Calculated properties

With LDA, we obtain for In5AlPSb5 (No. 8) (+2% uniaxial strain along [100]) a volume of 31.4 Å³/atom.

With r²SCAN, we obtain for MgCd (No. 221) a volume of 20.8 Å³/atom. Measurements on MgCd (Pmma) find a volume of 21.31 Å³/atom (diffraction).

With GGA-PBEsol, we obtain for alpha-V2O5 (Pmmn) a volume of 12.5 Å³/atom. In the lab, V2O5 (Pmmn) shows a volume of 12.65 Å³/atom (diffraction).

With GGA-PBE, we obtain for CaLa4ZnSe8 (No. 82) a volume of 26.4 Å³/atom.

With GGA-PBE, we obtain for Ge5STe4 (No. 139) a volume of 25.9 Å³/atom.

Calculations on K2SnBr3I3 (No. 42) with GGA-PBE yield a volume of 40.5 Å³/atom.

With r²SCAN, we obtain for SrCaHfNbO6 (No. 216) a volume of 13.3 Å³/atom.

With LDA, we obtain for InBPAs (No. 160) a volume of 19.0 Å³/atom.

Calculations on InCuO (Cmme) with SevenNet-0 (machine-learned potential) yield a volume of 17.6 Å³/atom.

With AM05, we obtain for RbLiTa2O6 (No. 225) a volume of 12.6 Å³/atom.

Calculations on L11 PtCu (No. 166) with PW91 yield a volume of 14.0 Å³/atom.

With GGA-PBEsol, we obtain for Sn3PbGe4Si4 (No. 8) (-0.5% uniaxial strain along [010]) a volume of 25.7 Å³/atom.

With GGA-PBE, we obtain for NbW (No. 65) (at 12 GPa) a volume of 16.2 Å³/atom.

Calculations on CuInCr4S8 (No. 216) with MACE-MPA-0 (machine-learned potential) yield a volume of 18.6 Å³/atom.

Calculations on Cr3PO7 (No. 160) with PBE+U yield a volume of 12.1 Å³/atom.

Calculations on wurtzite SiGe (P63mc) with r²SCAN yield a volume of 21.3 Å³/atom.

With AM05, we obtain for high quartz (silica) a volume of 13.9 Å³/atom. Measurements on SiO2 (P6222) find a volume of 13.23 Å³/atom (diffraction).

With GGA-PBE, we obtain for Rb4PtPdF12 (No. 166) a volume of 18.9 Å³/atom.

Calculations on fcc nickel (no spin) with LDA yield a volume of 10.0 Å³/atom. When Ni (Fm-3m) is measured, the volume is 10.94 Å³/atom (293 K, diffraction).

Calculations on Ta2WCo9 (R3m) (+0.75% uniaxial strain along [0001]) with GGA-PBEsol yield a volume of 11.4 Å³/atom.

With GGA-PBEsol, we obtain for WMoN2 (No. 164) (+2.4% biaxial strain in the (0001) plane) a volume of 10.2 Å³/atom.

Calculations on Ti3CrCN3 (No. 8) (-2% uniaxial strain along [001]) with GGA-PBEsol yield a volume of 9.1 Å³/atom.

With PET-MAD-S 1.6+D3(BJ) (machine-learned potential), we obtain for HfSiSe (hafnium silicon selenide) (No. 129) a volume of 18.0 Å³/atom. Experimentally, it has a volume of 18.27 Å³/atom (diffraction).

With PET-MAD-S 1.6 (machine-learned potential), we obtain for WTiRu2O8 (No. 10) a volume of 10.7 Å³/atom.